Computed values

Within vdW-DF-C09, Fe5Co4Pd in P4/mmm, tetragonal (-1% biaxial strain parallel to (001)) is found to have a magnetic moment of 2.11 μB per atom. Within Tersoff (force field), BC8 Ge is found to have a V/N of 21.0 Å3/atom. Experiment gives Ge (Fd-3m) a volume of 22.63 Å³/atom (298 K, diffraction). Within WC, NbZrN2 in P-6m2 is found to have an average DOS within approximately ±0.2 eV of the Fermi level of 0.376 states/eV per atom and an avg. Fermi velocity v_F of 4.332 10⁵ m/s. Within MACE-MPA-0+D3(BJ) (machine-learned potential), TaNb2P3 in Cm, monoclinic is found to have a Hill shear modulus of 130.5 GPa, a Hill Young's modulus E_H of 336.0 GPa, a Poisson's ratio ν_H in the Hill approximation of 0.287, a polycrystalline longitudinal elastic wave velocity v_l of 7.194 km/s, a polycrystalline transverse sound velocity of 3.930 km/s and a Θ_D (elastic) of 528.4 K. GeSi2O6 in C222, orthorhombic (ε_[001] = +3%, uniaxial) was studied in DFT-PBEsol (remark: doubtful), where its hole eff. mass (directional harmonic avg.) equals 2.463 m_e. rock-salt ZnS was studied in DFT-PBEsol, where its V/N equals 15.8 Å3/atom. Measurements on ZnS (8-layer polytype, P63mc) find a volume of 19.71 Å³/atom (diffraction). NiAs-type CrTe (FM state) was studied in DFT-HSE06, where its magnetic moment equals 2.00 μB per atom. Experiment gives CrTe (P63/mmc) a saturation moment per atom of 1.25 μB (0 K). Within PBE+U, EuY2Ni9Ga6 in P6/mmm is found to have a formation energy of -0.51 eV/atom.